crystal & space group & case & method & remark & result & expt. \\
\hline
rhombohedral NaBS2 & No. 167 & - & HSE06 & - & computed least direct gap 3.43 eV & - \\
monoclinic FeMn3P4 & No. 6 & - & r2SCAN & - & bulk modulus 128 GPa & - \\
rhombohedral NbCuO3 & No. 161 & - & r2SCAN+U & - & formation energy -2.22 eV/atom & - \\
α-Zr & No. 194 & NM calculation & r2SCAN & - & volume 23.5 Å³/atom & Zr (P63/mmc): volume = 23.28 Å³/atom (diffraction) \\
BaYAgSe3 & Cmcm & (130) surface & r2SCAN & - & ionization potential 4.46 eV & - \\
InAsTe3 & R3m & - & r2SCAN & - & density 5.61 g/cm³; energy above competing phases 61 meV/atom; cohesive energy 2.58 eV/atom & - \\
cubic NiMg26Se27 & No. 225 & - & B3LYP & the magnetic order is undecided & magnetic moment 0.04 μB/atom & - \\
(1-10) triclinic Mn5Mg4Te3O18 surface & No. 2 & - & r2SCAN+U & - & surface energy 1.08 J/m2 & - \\
triclinic AgSeO3Cl & No. 2 & - & r2SCAN+rVV10 & no self-trapped carrier was found & hole self-trapping energy 0.00 eV & - \\
Y2Ag3 & I4/mmm & - & r2SCAN & - & magnetic moment 0.00 μB/atom & - \\
(010) orthorhombic Al3Gd2 surface & No. 43 & - & r2SCAN & - & surface energy 1.36 J/m2 & - \\
Zr10In3Sb3 & P-62m & - & r2SCAN+rVV10 & - & elongation of the equilibrium shape 1; flatness of the equilibrium shape 1.04; share of the equilibrium shape on its main form of face 30 %; mean surface energy of the equilibrium shape 1.78 J/m²; formation energy of a 5 nm particle -0.319 eV per atom; sphericity of the equilibrium shape 0.97 & - \\
orthorhombic Cu10Hf7 & No. 64 & - & r2SCAN & - & bulk modulus 147 GPa & - \\
(100) Ruddlesden-Popper Zr2Ba3S7 surface & No. 139 & - & r2SCAN & - & surface energy 0.52 J/m2 & - \\
Sm2Zr2O7 & Fd-3m & - & r2SCAN & - & density 6.59 g/cm³; energy above competing phases -2 meV/atom & density = 6490 kg/m³ \\
Bi2WO6 & Aea2 & (110) surface & HSE06, as a correction to r2SCAN & a learned potential puts a cut that couldn't be used 0.12 J/m² lower & electron affinity by HSE06 3.19 eV; ionisation energy by HSE06 6.74 eV & - \\
monoclinic ordered As2Te1.5Se1.5 & No. 8 & - & optB86b-vdW & - & magnetic moment 0.00 μB/atom & - \\
GaSe2 & P-1 & - & HSE06 & - & computed least direct gap 1.36 eV & - \\
(20-1) triclinic Ni2Sc3 surface & No. 2 & NM calculation & r2SCAN & - & work function 3.57 eV & - \\
1T-TaSe2 & - & - & r2SCAN+D4 & - & formation energy -0.92 eV/atom & - \\
orthorhombic CdHg2Te2Se & No. 36 & lithium in an interstitial position & the study of a defect (r2SCAN+rVV10, against HSE06's band edges) & - & defect's formation energy in mid-gap, under the growth that favours it 0.18 eV; interstitial's formation energy in mid-gap, from its element -1.58 eV & - \\
trigonal ZnBaO2 & No. 152 & - & HSE06 & - & computed least direct gap 4.00 eV; computed band gap with spin-orbit coupling 3.98 eV & - \\
WC-type HfS & P-6m2 & - & r2SCAN+rVV10 & - & density 10.30 g/cm³; cohesive energy 6.62 eV/atom; states at Fermi level 0.056 per eV per atom & - \\
In2ZrSe3 & P21/m & - & the study of doping limits (r2SCAN+rVV10, against HSE06's band edges) & - & n-type doping limit below the conduction-band bottom -0.11 eV; p-type doping limit above the valence-band top -0.14 eV; lower doping limit -0.14 eV & - \\
trigonal In2NbTi3N2 & No. 156 & neutral indium vacancy, In-rich regime & LDA & - & formation energy 1.69 eV & - \\
tetragonal AlInCu2Te4 & No. 82 & substitutional cadmium on the indium site & the study of a defect (r2SCAN+rVV10, against HSE06's band edges) & - & defect's formation energy in mid-gap, under the growth that favours it -0.18 eV & - \\
monoclinic GaNaP & No. 12 & - & DD-RSH-CAM with spin-orbit coupling & - & computed band gap 1.30 eV & - \\
Tm2V2O7 & Fd-3m & - & r2SCAN & - & formation energy -3.30 eV/atom & - \\
ScSnH & P-6m2 & - & r2SCAN & - & formation energy -0.62 eV/atom & - \\
chalcopyrite ZnGeSb2 & I-42d & (111) surface & r2SCAN & may be polar & surface energy 0.63 J/m2 & - \\
Ag2HgSiTe3S & Cm & - & HSE06 & - & computed least direct gap 1.12 eV; computed band gap with spin-orbit coupling 1.01 eV & - \\
cubic Nb8Co8Sr15NaO48 & No. 216 & - & r2SCAN+U & - & bulk modulus 185 GPa & - \\